First-principles data

| Formula | Space group | Method | Remark | Magnetization M [μB per atom] | observed |
|---|---|---|---|---|---|
| ZnI3Br | I4_122, no. 98 | PBE | - | 0.00 | - |
| AlAgS2 | P3m1, no. 156 | HSE06 | - | 0.00 | - |
| LiV2O4H | P2_1/m, no. 11 | r2SCAN+U+rVV10 | - | 0.50 | - |
| Sr2HoRuO6 | P21/c | PBE | 4f moments left out | 0.00 | - |
| Ni3Li4F12 | R-3, no. 148 | r2SCAN+U | the magnetic order is undecided | 0.21 | - |
| Bi2Sr3Te3 | Pmm2, no. 25 | r2SCAN | - | 0.00 | - |
| Cs2TeO3 | P31m, no. 157 | r2SCANh | - | 0.00 | - |
| Fe4Cu3LiO12 | Im-3, no. 204 | r2SCAN+U | - | 0.90 | - |
| NaPS3 | R-3 | HSE06 | - | 0.00 | - |
| CsLu3As2Se2 | R-3m | r2SCAN+rVV10 | - | 0.00 | - |
| CaFe4Sb12 | Im-3 | r2SCAN | - | 0.00 | - |
| BaSnAs2O8 | P321, no. 150 | r2SCAN | - | 0.00 | - |
| Ca3Be4N10 | P4, no. 75 | PBE | - | 0.00 | - |
| UAsSe | P4/nmm, no. 129 | PBE | - | 0.81 | saturation moment per atom = 0.43 μB (4.2 K, spontaneous moment from easy-axis magnetisation) |
| Sn2BaS4 | C2, no. 5 | r2SCAN | - | 0.00 | - |
| FeLiSe2 | Pna2_1, no. 33 | r2SCAN | - | 0.00 | - |
| Y2SrS4 | Cmcm, no. 63 | r2SCAN | - | 0.00 | - |
| OsNaO3 | R-3, no. 148 | r2SCAN | - | 0.00 | - |
| LuCsO2 | P-3m1, no. 164 | r2SCAN+rVV10 | - | 0.00 | - |
| ReCa3N3 | P6_3/m, no. 176 | r2SCAN | - | 0.29 | - |
| V2Hf | I4_1/amd, no. 141 | r2SCAN | - | 0.00 | - |
| SnS | P2_13, no. 198 | PBE | - | 0.00 | - |
| Ba4Sb2O | I4mm, no. 107 | r2SCAN | - | 0.00 | - |
| VWC2 | R3m | r2SCAN | the magnetic order is undecided | 0.03 | - |